Crystal  Space group  System  Functional  Remark  Result  expt.
O8 Si1 Sn1 Zn4  I-4  neutral Zn vacancy, 28-atom cell  DFT-LDA  -  net spin magnetisation per cell 1.935 μB; maximum atom-resolved spin moment 0.425 μB  -
Hf1 N3 Ti1 Zr1  Imm2  neutral Ti-on-Hf antisite defect, 30-atom cell, from the pure elements  r2SCAN meta-GGA  doubtful  E_f 0.04 eV  -
Ga6 S1 Se2 Te3  -  2D slab  r2SCAN+rVV10  doubtful: it includes the strain energy of another functional's geometry  formation energy -0.47 eV per atom  -
Mo2 S3 Se1  P3m1  P atom occupying a S lattice site (site 3 of 3), 1 in 12  PET-OMat-S+D3(BJ) (machine-learned potential)  -  ΔE_sub 1.46 eV  -
yttrium orthoniobate  P2/c  -  HSE06@PBE  -  calculated lowest direct band-gap energy E_dir 5.774 eV  YNbO4 (C2/c): optical gap = 4.4 eV (at an unstated temperature, from Tauc plots of transmittance, on a single crystal)
Al1 As5 B4  R3m  (11-20) face, 5.3 Å film  DFT (PBEsol)  -  mean nearest-neighbour distance 2.085 Å; separation of the film's two opposite outermost atomic planes 4.545 Å; minimum interatomic distance 2.026 Å  -
Fe1 Ni1  P4/mmm  (1 1 0) face, 5.1 Å film  DFT (PBE)  -  magnetic moment per atom 1.78 μB/atom  -
WMo2  I4/mmm  -  PET-OMat-S (machine-learned potential)  -  cell volume per atom 15.9 Å³/atom  -
Ga1 In1 S3  R32  neutral In-on-Ga antisite defect, 30-atom cell, from the pure elements  DFT (PBEsol)  -  E_f 0.03 eV  -
manganese disulphide  Fd-3m  -  DFT-LDA  -  magnetic moment per atom 0.96 μB/atom  -
MnP-type palladium monogermanide  -  -  DFT (PBE)  doubtful: it includes the strain energy of another functional's geometry  formation energy -0.44 eV per atom  -
Br1 Ge2 P1  Pmn2_1  -  DFT-LDA  -  effective mass of electrons 0.36 mₑ  -